Computed values

crystal  symmetry  case  theory  remark  result  experiment
La4As3Te  R-3m, No. 166  no spin  r2SCAN  -  theoretical density 6.11 g/cm^3; cohesive energy of the solid 5.21 eV atom⁻¹; total density of states (TDOS) at EF 0.28 per eV per atom  -
In2AuLiTe4  I-4, No. 82  -  HSE06  -  calculated VBM–CBM gap 1.18 eV  -
Cr4Fe9Mg3O24  R3, No. 146  -  r2SCAN  -  theoretical density 4.92 g/cm^3; decomposition energy ΔEd (compound minus competing phases) 58 meV/atom; cohesive energy of the solid 5.23 eV atom⁻¹; total density of states (TDOS) at EF 0.23 per eV per atom  -
Nb2Pu5O12  C2/m, No. 12  -  r2SCAN  the magnetic order is undecided  maximum local magnetic moment 4.27 μB; magnetization 1.02 T; magnitude of the spin polarisation P at the Fermi energy 100 %; energy by which FM order is favored over the best competing order 1 meV per magnetic atom  -
LiSc2Cl6  P42/mnm  -  r2SCAN  -  average volume per atom 22.6 Å³ per atom  -
Hf11Ge5O32  P-4, No. 81  -  HSE06  -  formation enthalpy -3.01 eV atom⁻¹  -
R-MnO2  -  -  r2SCAN  -  O p character of the valence band edge 62 %  -
AlLi2NaH6  P-1, No. 2  -  r2SCAN  -  average volume per atom 9.9 Å³ per atom  -
Ir3Sc3Si4  Im-3m, No. 229  -  PBE  -  average volume per atom 17.4 Å³ per atom  -
MgPb2F6  I4/mmm, No. 139  -  HSE06  -  average volume per atom 13.7 Å³ per atom  -
Mn4NaO8  C2/m, No. 12  -  r2SCAN+U+rVV10  -  calculated Eg^dir 1.15 eV  -
Bi4AgMn4Na3  I4mm, No. 107  -  HSE06  -  Eg (HSE06) 0.00 eV  -
NiCoF6  R-3  -  HSE06  -  maximum local magnetic moment 1.75 μB; magnetization 0.38 T; energy by which FM order is favored over the best competing order 16 meV per magnetic atom  -
LiSrSb  P63/mmc  gap: HSE06, wavelength: 589, thickness: 500  an independent-particle absorption spectrum (r2SCAN, shifted to HSE06's gap)  -  calculated optical absorption edge minus bandgap 0.46 eV; spread of the absorption onset energy E_onset between polarisations 0.53 eV; linear absorption coefficient at a wavelength of 589 nm 4.36 per μm; theoretical maximum solar cell efficiency for a film 500 nm thick 18.0 %; n at 589 nm 3.57; birefringence Δn at 589 nm 0.394  -
FeMn2O6  P1, No. 1  -  r2SCAN+U  -  formation enthalpy -1.60 eV atom⁻¹  -
SrRh3Si2  P6/mmm  -  r2SCAN  -  average volume per atom 16.7 Å³ per atom  -
Tl2HgSnS4  I-42m  -  r2SCAN  -  ion-clamped dielectric constant (r²SCAN) 7.62  -
Te  I41/acd  -  PBE  -  formation enthalpy 0.08 eV atom⁻¹  Te (amorphous): formation enthalpy 2.7 kcal/mol (298 K, relative to crystalline Te)
V3CAs  Pnma  -  LDA  -  average volume per atom 11.4 Å³ per atom  V3CAs (Cmcm): volume 12.21 Å³/atom (diffraction)
In7Ni14Co  C2/m, No. 12  double counting: fixed, kelvin: 600  PBEsol+DMFT at 600 K with a fixed double counting  -  magnetic-ion share of the DMFT DOS at the gap edge where that share is smaller (0 if gapless or if a wide band sets the gap) 0.0 %  -
FeNaO2  P63mc, No. 186  -  r2SCAN+U  -  magnetic moment per atom 0.00 μ_B/atom  FeNaO2 (R-3m): saturation moment per atom 1.25 μB (in a saturating field, pulsed-field magnetization to 25 T)
FeNa2F4  Cmmm, No. 65  -  r2SCAN+rVV10  -  theoretical density 3.08 g/cm^3; decomposition energy ΔEd (compound minus competing phases) 74 meV/atom; cohesive energy of the solid 4.23 eV atom⁻¹  -
TaThO4Cl  C2/m, No. 12  -  r2SCAN  -  formation enthalpy -3.30 eV atom⁻¹  -
ordered Sn0.25Ge0.5Si0.25  I-42d, No. 122  -  r2SCAN  -  formation enthalpy 0.04 eV atom⁻¹  -